Calculated properties

Nb3W4 (I4/mmm, no. 139); r2SCAN; V/N: 17 Å³ per atom
Pb3Hg2S3Te2 (R3m); vdW-DF (remark: doubtful: the gap is so narrow that the bands may be inverted); CBM effective mass: 0.18 mₑ
AuC2N3 (Cmcm), -1.2% biaxial strain in the (001) plane; r²SCAN+rVV10; strain energy: 0.555 meV/atom; average of the two in-plane principal stresses (tension taken as positive): -0.568 GPa
Sn2Si2Ge (R3m, no. 160); HSE06; heat of formation: 0.1 eV atom⁻¹
HgZnMgO3 (P2/m, no. 10), uniaxial strain ε = -1% along [001]; PBEsol (remark: without LO-TO splitting); top zone-centre optical mode: 678 1/cm
PbGe3Si (Imm2, no. 44); r2SCAN (remark: without LO-TO splitting); top zone-centre optical mode: 420 1/cm
CuTaN2 (P4/mmm); HSE06; calculated E_g: 0.0 eV; vs expt.: CuTaN2 (delafossite, R-3m): band gap 1.5 eV (powder, diffuse reflectance)
Bi3SbSi2O10 (P1, no. 1); r2SCAN; highest zone-center phonon frequency of the computed cell: 1042 1/cm
alpha-Bi2O3 (P21/c), +1.6% biaxial strain in the (001) plane; optB88-vdW; calculated smallest direct gap: 2.562 eV; vs expt.: unstrained Bi2O3 (β, tetragonal, P-421c): band gap 2.58 eV
L12 Ni3Mn (Pm-3m, no. 221); HSE12s; near-Fermi-level density of states (DOS, window half-width ≈ 0.2 eV): 0.487 states/eV per atom; spin polarization P close to the Fermi level: -71.89 %; largest local spin magnetic moment μ_spin: 4.098 Bohr magnetons; vs expt.: ordered moment 3.2 μB (for Mn, ordered alloy)
RhNaCl6 (R-3, no. 148); WC; bulk modulus: 24 GPa
Cd3Be2SeS4 (Cm, no. 8); r2SCAN; orientationally averaged effective hole mass (harmonic average): 0.435 mₑ
FeNaS3 (R-3, no. 148), (0001) in-plane biaxial strain of +2%; mBJ; calculated E_g: 0.0 eV
Fe2Ir2CaSrGe4 (C222, no. 21); SevenNet-l3i5 (machine-learned potential); transverse wave speed c_T in a polycrystalline solid: 2.090 km/s; Debye temperature (elastic): 263.8 K
Pt3CaSr2Si6 (C2/m, no. 12); LDA; heat of formation: -0.8 eV atom⁻¹
Ag2CO3 (P21/m), -1.5% biaxial strain in the (010) plane; LDA; calculated smallest direct gap: 1.056 eV
PtMo2Ti (Ama2, no. 40); EAM (force field); G_H: 80.27 GPa; E_Hill: 213.9 GPa; isotropic Poisson ratio (VRH): 0.332; polycrystalline longitudinal sound velocity: 5.380 km/s; transverse wave speed c_T in a polycrystalline solid: 2.696 km/s; Debye temperature (elastic): 354.7 K
zincblende ZnSe, uniaxial strain ε = +1.5% along [001]; Stillinger-Weber (force field); strain energy: 0.962 meV/atom; σ_uniaxial (tensile > 0): 0.911 GPa
CaRb2I3Cl (Immm, no. 71); PBEsol; relative permittivity ε_r (electronic contribution, averaged over directions): 3.097; long-wavelength refractive index n_∞ averaged over polarisation directions: 1.760
NiPdBaSi (R3m, no. 160); r²SCAN+rVV10; heat of formation: -0.5 eV atom⁻¹
Ti2VZn (P4/mmm); TM; near-Fermi-level density of states (DOS, window half-width ≈ 0.2 eV): 1.431 states/eV per atom; average electron speed at the Fermi level: 2.375 10⁵ m/s
Al2AuAgSe4 (I-4, no. 82); HSE06; calculated E_g: 1.7 eV
InPd3 (P6_3/mmc, no. 194); r2SCAN; V/N: 16 Å³ per atom
PtCo3 (Pm-3m, no. 221); HSE06; near-Fermi-level density of states (DOS, window half-width ≈ 0.2 eV): 0.332 states/eV per atom; spin polarization P close to the Fermi level: -61.04 %; G_H: 84.21 GPa; E_Hill: 200.2 GPa; elastic stiffness c11: 167.4 GPa; elastic stiffness c12: 77.03 GPa